Computed values

hybrid DFT (HSE06) gives Ba2CaB2N4 in R-3m, #166 a calculated band gap with SOC of 3.22 eV, a calculated density of 4.25 g cm⁻³ and a formation energy ΔE_cp relative to the most competing phases of 7 meV per atom.
r2SCAN+rVV10 gives LiCu4Mg9BeGa5Te20 in I-4, #82 a heat of formation of -0.65 eV per atom.
the study of adsorption in HSE06+D4 (starting from r2SCAN+rVV10's structures) predicts that a (100) slab of ordered MgSnAs0.5P1.5 in C2, #5 has a HSE06-D4 adsorption energy of CO of -0.50 eV.
r2SCANh gives AgZn7Ta16O48 in C2/m, #12 (remark: the magnetic order is undecided) a largest atomic magnetic moment of 0.53 μ_B and a μ_0M of 0.01 T.
DFT (r2SCAN) predicts that a (211) slab of chalcopyrite CuAlS2 has a surface energy per unit area of 0.81 J m⁻².
r2SCAN+rVV10 gives Sc14Sn3N13 in R-3m, #166 a calculated density of 4.98 g cm⁻³, a formation energy ΔE_cp relative to the most competing phases of 21 meV per atom, an atomization energy per atom of 6.38 eV per atom and a DOS at the Fermi level of 0.14 per eV per atom.
hybrid DFT (HSE06) gives Y3GaO6 in Cmc21 a calculated E_g of 5.48 eV. In experiments on Y3GaO6 (Cmc21), the band gap is 5.49 eV (powder, UV-visible absorption).
DFT (r2SCAN) predicts that ZrSn3O8 in P-421m has a calculated density of 6.47 g cm⁻³, a formation energy ΔE_cp relative to the most competing phases of 34 meV per atom and an atomization energy per atom of 5.49 eV per atom.
DD-RSH-CAM, as a correction to r2SCAN gives the (010) surface of BaCa3N2F2 in P2/c an IP (DD-RSH-CAM, most stable surface) of 2.46 eV and a DD-RSH-CAM electron affinity of -1.15 eV.
r2SCAN+rVV10 gives Ag2Cd7S8 in I-4m2 a heat of formation of -0.61 eV per atom.
DFT (r2SCAN) predicts that Co3Al4 in R-3m, #166 has a calculated density of 5.32 g cm⁻³, a formation energy ΔE_cp relative to the most competing phases of 99 meV per atom, an atomization energy per atom of 4.47 eV per atom and a DOS at the Fermi level of 0.66 per eV per atom.
DD-RSH-CAM with spin-orbit coupling predicts that HgCd2F6 in P3_112, #151 has a calculated E_g of 6.84 eV.